Computed values

orthorhombic TaNb2CN2 (Imm2, orthorhombic) was studied in PET-OMat-S (machine-learned potential), where its mean atomic volume equals 11.2 Å^3/atom.
Within DFT-r2SCAN, α-cobalt is found to have a mean atomic volume of 10.6 Å^3/atom. Experimentally, Co (P63/mmc) has a volume of 11.08 Å³/atom (diffraction).